{"compound": "barium triselenide (BaSe₃)", "space_group": "#113", "method": "hybrid DFT (HSE06)", "calculated smallest valence-to-conduction band gap at the same k-point [eV]": 1.866, "measured": "smallest direct gap = 1.7 eV (powder, optical absorption edge)"}
{"compound": "Sc₂Fe", "space_group": "#140", "method": "DFT-PBEsol", "atomic volume [Å³/atom]": 17.8}
{"compound": "tetragonal cesium superoxide", "space_group": "#139", "method": "PBE+D3", "elastic stiffness constant C13 [GPa]": 4.06, "elastic stiffness constant C33 [GPa]": 40.48, "elastic stiffness constant C44 [GPa]": 2.30, "ν_VRH": 0.330}
{"compound": "Pd2CuAu", "space_group": "P3m1", "system": "on the lattice of Pd2CuIn", "method": "DFT (r2SCAN)", "mean Fermi speed [10⁵ m/s]": 3.894, "polarization-averaged intraband plasma energy [eV]": 4.877, "ωp (basal plane) [eV]": 5.008, "intraband plasma energy for polarisation parallel to the c axis [eV]": 4.605, "direction-averaged ρλ [10⁻¹⁶ Ω m²]": 11.19, "basal-plane ρλ [10⁻¹⁶ Ω m²]": 9.752}
{"compound": "ordered SrSe₀.₅S₀.₅", "space_group": "#123", "method": "DFT-PBEsol", "atomic volume [Å³/atom]": 28.3}
{"compound": "ordered Ta₀.₅Nb₀.₅C", "space_group": "#129", "system": "2 + 2 superlattice", "method": "MACE-MPA-0 (machine-learned potential)", "shear modulus (VRH average) [GPa]": 197.0, "VRH Young's modulus [GPa]": 498.7, "ν_VRH": 0.266, "longitudinal sound velocity vl (polycrystalline) [km s⁻¹]": 7.519, "transverse elastic wave velocity in the polycrystal [km s⁻¹]": 4.246, "elastic Debye temperature θD [K]": 626.3}
{"compound": "hexagonal zinc telluride", "space_group": "#186", "system": "-3.6% biaxial strain in the (0001) plane", "method": "AM05", "atomic volume [Å³/atom]": 26.8, "measured": "unstrained ZnTe (P63mc): volume = 27.59 Å³/atom (diffraction)"}
{"compound": "2H-copper indium oxide", "method": "DFT (r2SCAN)", "remark": "doubtful", "mh* (harmonic average over directions) [m_0]": 2.803}